{"compound": "orthorhombic mercury monoxide", "system": "Hg-site Mn, 1 of 16 replaced", "method": "HISS", "remark": "doubtful: the moment doesn't fit the electron count, so bands are partly filled on this k-mesh", "computed max. energy gap near EF [eV]": 2.237, "computed energy separation between the highest filled and lowest empty states [eV]": 0.000, "total spin moment per cell [Bohr magnetons]": 4, "max. atomic spin moment ms [Bohr magnetons]": 3.510, "experiment": "undoped HgO (Pnma): band gap = 2.19 eV (powder, photoconductivity)"}
{"compound": "K2CuIrH6", "space_group": "P-3m1", "system": "neutral Cu vacancy, 60-atom supercell", "method": "HSE06 hybrid DFT", "computed max. energy gap near EF [eV]": 2.717, "computed energy separation between the highest filled and lowest empty states [eV]": 0.374, "total spin moment per cell [Bohr magnetons]": 1, "max. atomic spin moment ms [Bohr magnetons]": 0.563}